cesium tin bromide CsSnBr$_{3}$ in #140 by HSE06 hybrid DFT => computed band gap E$_{g}$ 0.93 eV
Ca$_{2}$AgBi intermetallic in #225 by r2SCAN meta-GGA => computed band gap E$_{g}$ 0.00 eV
cesium lithium scandium iodide Cs$_{2}$LiScI$_{6}$ in #225 by HSE06 hybrid DFT => computed band gap E$_{g}$ 3.26 eV
thallium gallium oxide TlGaO$_{2}$ in #122 by HSE06 hybrid DFT => computed band gap E$_{g}$ 3.49 eV
BrF$_{4}$K$_{2}$Tl in #123 by HSE06 hybrid DFT => computed band gap E$_{g}$ 1.11 eV
Cu(OH)Cl in P21/c by r2SCAN meta-GGA => computed band gap E$_{g}$ 0.93 eV [experimental value: band gap = 2.4 eV (monoclinic Phase-I, powder, UV/Vis absorption)]
mercury palladium fluoride HgPdF$_{4}$ in #140 by HSE06 hybrid DFT => computed band gap E$_{g}$ 2.20 eV
radium manganese thorium oxide RaMn$_{2}$ThO$_{6}$ in #123 by r2SCAN meta-GGA => computed band gap E$_{g}$ 0.00 eV
Ba8Hf3Nb4O24 in P-3m1 by HSE06 hybrid DFT => computed band gap E$_{g}$ 4.67 eV
Ba$_{2}$HSb in #129 by DD-RSH-CAM with spin-orbit coupling => computed band gap E$_{g}$ 1.09 eV
cesium potassium thallium chloride CsKTl$_{2}$Cl$_{4}$ in #139 by r2SCAN meta-GGA => computed band gap E$_{g}$ 2.80 eV
Ge2TeSe in Pmc21 by HSE06 hybrid DFT => computed band gap E$_{g}$ 1.12 eV